{"formula": "Ca₂Ir₄Sn₃Zn", "sg": "P-4m2", "xc": "GGA-PBEsol", "elastic stiffness constant C33 [GPa]": 180.1, "elastic stiffness constant C44 [GPa]": 25.95, "polycrystalline Poisson's ratio ν (Hill average)": 0.400, "longitudinal wave velocity of the polycrystalline aggregate [km s⁻¹]": 3.856, "S-wave velocity of the polycrystalline material [km s⁻¹]": 1.573, "Debye temperature from elastic constants [K]": 194.6}
{"formula": "Al₂CoPt", "sg": "P2₁", "case": "+0.75% uniaxial strain along [100]", "xc": "HSE06", "DOS within ~0.2 eV of E_F [states/eV per atom]": 0.168, "spin polarisation in the vicinity of the Fermi level [%]": -42.15, "maximum local spin moment [μB]": 1.535}
{"formula": "LaO₈RuSr₃Zn", "sg": "Amm2", "case": "-0.8% biaxial strain in the (100) plane", "xc": "GGA-PBEsol", "net magnetic moment μ [Bohr magnetons per atom]": 0.2}
{"formula": "ordered CdSe₀.₂₅S₀.₇₅", "sg": "Cmmm", "xc": "HSE12", "calculated smallest valence-to-conduction band gap at the same k-point [eV]": 1.125}
{"formula": "C₂MgNiO₆", "sg": "R-3", "xc": "r²SCAN", "incompressibility [GPa]": 133}
{"formula": "BiCsNa₂", "sg": "Fm-3m", "xc": "PBEsol+D3", "isotropic shear modulus μ (Hill approximation) [GPa]": 10.51, "Young's modulus (Voigt–Reuss–Hill average) [GPa]": 26.25, "elastic stiffness constant C11 [GPa]": 36.49, "elastic stiffness constant C12 [GPa]": 7.86, "elastic stiffness constant C44 [GPa]": 8.53}
{"formula": "K2CAs2", "sg": "C2/m", "xc": "HSE06", "conduction-band effective mass [mₑ]": 1.10}
{"formula": "CdPb₄SeTe₄", "sg": "I4/mmm", "xc": "SCAN+rVV10", "atomic volume [Å3/atom]": 32}
{"formula": "Ba6TiO8", "sg": "Fm-3m", "xc": "r²SCAN", "incompressibility [GPa]": 83}
{"formula": "O₄V₂Zn", "sg": "R3m", "case": "no spin", "xc": "vdW-DF2", "remark": "doubtful: it includes the strain energy of another functional's geometry", "ΔE with respect to the FM-initialized state [meV per V atom]": 305.0}
{"formula": "AgBr₂Cl₂Cs₂Li", "sg": "Pmm2", "xc": "GGA-PBEsol", "cell parameter a [Å]": 4.888, "b lattice parameter [Å]": 5.191, "c-axis lattice parameter [Å]": 9.806, "crystal density [g/cm3]": 4.080, "mean nearest-neighbour (NN) spacing [Å]": 2.770}
{"formula": "Cr₂MoN₄V", "sg": "P-6m2", "case": "-0.75% biaxial strain in the (0001) plane", "xc": "HSE06", "DOS within ~0.2 eV of E_F [states/eV per atom]": 0.326, "strain energy per atom [meV atom⁻¹]": 2.539, "average in-plane stress (tensile positive) [GPa]": -6.065}
{"formula": "AlGa₆La", "sg": "P4/mmm", "case": "+3% uniaxial strain along [110]", "xc": "GGA-PBEsol", "remark": "doubtful", "strain energy per atom [meV atom⁻¹]": -0.395}
{"formula": "ordered Hg₀.₄Mg₀.₆S₀.₈Se₀.₂", "sg": "R3m", "xc": "GGA-PBEsol", "m_h* (harmonic average over directions) [mₑ]": 0.248}
{"formula": "LaSi₃", "sg": "Pm-3m", "xc": "GGA-PBEsol", "S-wave velocity of the polycrystalline material [km s⁻¹]": 3.404, "Debye temperature from elastic constants [K]": 419.8, "elastic stiffness constant C11 [GPa]": 147.9, "elastic stiffness constant C12 [GPa]": 53.02, "elastic stiffness constant C13 [GPa]": 56.21, "elastic stiffness constant C33 [GPa]": 140.6}
{"formula": "m-zirconium(IV) oxide", "case": "+6.75% shear strain between [100] and [010]", "xc": "HSE06", "calculated smallest valence-to-conduction band gap at the same k-point [eV]": 5.355, "strain energy per atom [meV atom⁻¹]": 21.80, "stress in shear [GPa]": 8.696, "experiment": "unstrained ZrO2 (monoclinic, P21/c): smallest direct gap = 5.3 eV (electron energy loss spectroscopy)"}
{"formula": "La₂Sb₄Zn", "sg": "P-4m2", "case": "on the lattice of Y2ZnSb4", "xc": "MS0", "DOS within ~0.2 eV of E_F [states/eV per atom]": 0.330}
{"formula": "FeKO₃", "sg": "R-3", "xc": "PBEsol+DMFT", "largest lasting magnetic moment of any d shell in the paramagnetic regime [μB]": 2.834, "maximum equal-time d-shell moment [μB]": 3.108}
{"formula": "aluminium orthovanadate", "sg": "I4₁/amd", "xc": "MS2", "atomic volume [Å3/atom]": 11}
{"formula": "molybdenum diphosphide", "sg": "Cmc2₁", "xc": "GGA-PBEsol", "atomic volume [Å3/atom]": 14}
{"formula": "Se", "sg": "R-3m", "case": "at 8 GPa", "xc": "rVV10", "atomic volume [Å3/atom]": 22, "experiment": "Se (P21/c) at ambient pressure: volume = 30.28 Å³/atom (diffraction)"}
{"formula": "AgHfZr₂", "sg": "P4/mmm", "case": "-1% biaxial strain in the (110) plane", "xc": "LAK", "DOS within ~0.2 eV of E_F [states/eV per atom]": 0.753, "average band velocity magnitude at E_F [10⁵ m/s]": 2.866}
{"formula": "lithium superoxide", "sg": "P4₂/mnm", "xc": "r²SCAN", "crystal density [g/cm3]": 2.257, "mean nearest-neighbour (NN) spacing [Å]": 1.559, "cell parameter a [Å]": 3.876, "c-axis lattice parameter [Å]": 3.814, "minimum Li–neighbor distance d_min [Å]": 2.019}
{"formula": "Y2Mn2Ga2B", "sg": "C2/m", "xc": "GGA-PBEsol", "DOS within ~0.2 eV of E_F [states/eV per atom]": 0.603}
{"formula": "C3H12GaN", "sg": "R3m", "case": "at 4 GPa", "xc": "PET-MAD-S 1.6+D3(BJ) (machine-learned potential)", "atomic volume [Å3/atom]": 7, "experiment": "C3H12GaN (R3m) at ambient pressure: volume = 9.78 Å³/atom (150 K, diffraction)"}
{"formula": "CuGa₂Mg₆", "sg": "P-62m", "xc": "HSE06", "remark": "without LO-TO splitting", "ω_max(Γ) [cm⁻¹]": 257}
{"formula": "Au₃Zr", "sg": "Pmmn", "case": "+1.5% biaxial strain in the (010) plane", "xc": "EAM (force field)", "remark": "doubtful: it relaxed to a cell whose proportions differ from the given one's by over 8%", "atomic volume [Å3/atom]": 19}
{"formula": "Mo₂ReS₈Sn", "sg": "Pm", "xc": "r2SCAN+D3(BJ)", "DOS within ~0.4 eV of E_F [states/eV per atom]": 0.272, "E_rel (reference: Pmm2 ordering, 57% unlike pairs) [meV atom⁻¹]": -7.973}
{"formula": "O₉PbSn₂Sr₃", "sg": "P-3m1", "xc": "HSE06", "atomic volume [Å3/atom]": 14}
{"formula": "Co₆Fe₅In", "sg": "Immm", "case": "+0.8% biaxial strain in the (001) plane", "xc": "MACE-MPA-0 (machine-learned potential)", "strain energy per atom [meV atom⁻¹]": 1.782, "average in-plane stress (tensile positive) [GPa]": 2.857}
{"formula": "Ag₂AlTi", "sg": "P4/mmm", "case": "on the lattice of TiCu2Al", "xc": "HSE06", "calculated band gap [eV]": 0.0}
{"formula": "Au₂Ta", "sg": "Immm", "xc": "PBEsol+SOC", "calculated band gap [eV]": 0.0}